{"formula": "cubic TiAu2Al", "sg": "Fm-3m", "xc": "WC", "calculated VBM–CBM gap [eV]": 0.00}
{"formula": "tetragonal ordered Si0.5Ge0.25Sn0.25", "sg": "P-4m2", "case": "-0.5% isotropic strain within the (001) plane", "xc": "PBE", "remark": "doubtful: the gap is so narrow that the bands may be crossed or inverted", "calculated VBM–CBM gap [eV]": 0.11}
{"formula": "rhombohedral Ta2Mo3", "sg": "R-3m", "xc": "PBEsol", "mass per unit volume [g/cm^3]": 13.35, "average distance from each atom to its closest neighbor [angstrom]": 2.724, "lattice parameter along the a axis [angstrom]": 4.488, "lattice constant c [angstrom]": 13.89, "average nearest-neighbor distance at the 14-coordinate Ta site [angstrom]": 2.941}
{"formula": "Os", "sg": "P63/mmc", "case": "at 3 GPa", "measured": "Os (P63/mmc) at ambient pressure: volume 13.99 Å³/atom (diffraction)", "xc": "PET-OMAD-S (machine-learned potential)", "volume [Å³ per atom]": 13.8}